Calculated properties

We ran GGA-PBEsol on Ta4Ru2NiAl9 (No. 99) and found that its C33 is 202.7 GPa, its C44 is 88.95 GPa, its ν (Hill average) is 0.325, its longitudinal acoustic velocity (polycrystalline average) is 5.449 km/s, its shear sound speed (polycrystalline) is 2.777 km/s and its Debye temperature from elastic constants is 375.6 K.
We ran LDA+U on PbCuO2 (No. 65) and found that its mean atomic volume is 13.1 Å3/atom.
When MgCd2ZnTe4 (No. 160) (-1.5% biaxial strain in the (0001) plane) is calculated with r²SCAN, the lattice strain perpendicular to the (0001) planes is 1.151 %.
We ran PBE0 on MgScAlTe4 (No. 82) and found that its mean atomic volume is 34.7 Å3/atom.
We ran PBEsol+DMFT on Mn2Ga2Si (No. 164) (-3% biaxial strain in the (0001) plane, other dimensions held) and found that its maximum long-time d-shell magnetic moment in the paramagnetic phase is 1.200 μB, its maximum equal-time d-shell moment is 2.203 μB and its effective mass enhancement is 2.588.
When MgY2Zn2Cd2 (No. 2) is calculated with HSE03, the calculated E_gap is 0.00 eV.
We ran GGA-PBEsol on 413 MAX phase Ti4AlN3 (+1.2% biaxial strain in the (0001) plane) and found that its calculated E_gap is 0.00 eV. When unstrained Ti4AlN3 (P63/mmc) is measured, the band gap is 0 eV (a metal, no gap).
When ZrMn3Pd12 (P4/mmm) is calculated with PBEsol+DMFT, the maximum long-time d-shell magnetic moment in the paramagnetic phase is 4.160 μB and the maximum equal-time d-shell moment is 4.234 μB.
When HfSnS2Te2 (No. 164) (+2% biaxial strain in the (0001) plane) is calculated with HSE06+D3(BJ), the calculated E_gap is 0.00 eV.
When YFe2Sn2 (No. 139) is calculated with SCAN, the magnetic moment is 1.11 μB/atom.
We ran PET-OMat-S (machine-learned potential) on Fe5BGe2 (No. 140) and found that its wavenumber of the lowest-lying optical phonon at the Brillouin zone centre (negative if imaginary) is -166.1 cm⁻¹.
We ran rMGGAC on Al7Sb5As2 (R3m) and found that its calculated E_gap is 1.52 eV.
We ran AM05 on iron (Fe) (No. 225) (spins up-up-down-down) (remark: doubtful: it includes the strain energy of another functional's geometry) and found that its energy difference E − E(ferromagnetic start) is -13.28 meV per Fe atom.
We ran TM on bismuth niobate (BiNbO4) (No. 15) (+1.5% biaxial strain in the (010) plane, other dimensions held) and found that its calculated E_gap is 2.78 eV. Experiment gives BiNbO4 (Pnna) an optical gap of 3.08 eV (at an unstated temperature, by diffuse reflectance, on a polycrystal).
When zirconium germanate (ZrGeO4) (No. 65) is calculated with GGA-PBEsol, the directional harmonic mean hole mass ⟨1/mh*⟩⁻¹ is 1.691 mₑ, the arithmetic mean of the Voigt and Reuss shear moduli is 107.0 GPa, the Young's modulus (Voigt–Reuss–Hill average) is 275.9 GPa, the ν (Hill average) is 0.289 and the longitudinal acoustic velocity (polycrystalline average) is 7.978 km/s.
We ran r2SCAN+D3(BJ) on TiSn4S4Se6 (No. 156) (remark: doubtful) and found that its me* is 0.40 mₑ.
We ran HSE06+D3 on indium sulfide (In2S3) (No. 166) and found that its calculated E_gap is 1.79 eV. In the lab, In2S3 (β, I41/amd) shows a band gap of 2.1 eV (indirect).
When MgScInSiO6 (No. 146) (on the lattice of MgAlInSiO6) is calculated with HSE12s, the calculated smallest valence-to-conduction band gap at the same k-point is 6.052 eV.
We ran r²SCAN on dichromium nitride (Cr2N) (No. 136) and found that its mean atomic volume is 9.6 Å3/atom. When Cr2N (P-31m) is measured, the volume is 9.97 Å³/atom (diffraction).
We ran r²SCAN on RbMgCrCl6 (P312) and found that its largest atomic spin magnetic moment is 2.948 μB.
We ran LDA on Cs2KVI6 (No. 225) (remark: doubtful: the average over energy may be far from the value at the Fermi level itself, and can even change the other way) and found that its density of electronic states g(E) within roughly 0.2 eV on either side of the Fermi level is 0.761 states/eV per atom.
We ran GGA-PBEsol on AlBPSb (Pm) (-3% biaxial strain in the (001) plane) and found that its mean atomic volume is 18.5 Å3/atom.
We ran PBE0-1/3 on Ag2MnWO6 (R3) and found that its largest atomic spin magnetic moment is 3.043 μB and its median of the energy distribution of optical transitions is 7.454 eV.
When ZnCs2CdF6 (P4/mmm) (at 3 GPa) is calculated with GGA-PBEsol, the calculated smallest valence-to-conduction band gap at the same k-point is 4.496 eV.